First-principles data

According to PBEsol, rocksalt sodium chloride has a density of 2.206 g/cm³, a mean distance to the nearest neighbour of 2.802 Å, a lattice constant a of 5.603 Å and a mean distance from the Cl site to its 6 nearest neighbours of 2.802 Å. Experiment gives NaCl (Fm-3m) a density of 2.165 g/cm³ (rock salt) and a = 5.64 Å (cubic). At the LDA level, Bi2SSeTe [R3m] shows a volume of 28.0 Å³ per atom. At the PBE level, NaCu3F7 [C2/c] (remark: doubtful) shows a shortest distance from F to its first shell of neighbours of 1.894 Å and a longest distance from F to its first shell of neighbours of 1.977 Å. At the TPSS level, ordered NbAs0.5P0.5 [Imm2] (biaxial ε∥ = +1%, (001) plane) (remark: doubtful) shows a density of states within about 0.2 eV of the Fermi level of 0.176 states/eV per atom. At the PBEsol level, Te2Se7 [P1] (at 2 GPa) shows a volume of 24.2 Å³ per atom. At the PET-OMAD-S (machine-learned potential) level, ZrSnO4 [Cmmm] shows a volume of 12.5 Å³ per atom. According to Tersoff (force field), zincblende gallium arsenide has a bulk modulus of 74 GPa. In the lab, it shows a bulk modulus of 75.5 GPa. According to PBE, FePtNi2 [Fm-3m] (remark: doubtful: a missing or small moment may come from starting with too little spin, or none) has a volume of 12.1 Å³ per atom. According to LDA, Sr3CrN3 [P63/m] (uniaxial strain ε = +1% along [0001]) has a density of states within about 0.4 eV of the Fermi level of 0.307 states/eV per atom. According to LDA, Zr2N [P42/mnm] (remark: doubtful: it includes the strain energy of another functional's geometry) has a formation energy of -1.68 eV per atom. At the PBE level, BiRuSc2O6 [R3] shows a density of 6.421 g/cm³, a mean distance to the nearest neighbour of 2.085 Å, a lattice constant a of 5.484 Å, a lattice constant c of 14.77 Å and a mean distance from the Sc site to its first shell of neighbours of 2.113 Å. At the vdW-DF2 level, Sr3Ni2O5 [Immm] shows a formation energy of -2.40 eV per atom. According to PBE, a sheet of TaTiS2Se2 has a density of states within about 0.2 eV of the Fermi level of 0.780 states/eV per atom. According to PBEsol, wurtzite zinc oxide (biaxial ε∥ = -0.75%, (0001) plane) has a volume of 11.7 Å³ per atom. Measurements on unstrained ZnO (P63mc) find a volume of 11.90 Å³/atom (293 K, diffraction). According to PET-OMat-S (machine-learned potential), AgAuNi2In8 [P422] has a lowest optical phonon at the zone centre (negative if imaginary) of 35.55 cm⁻¹. According to GW (G0W0@PBE), calcite-type gallium borate has a calculated band gap of 6.57 eV.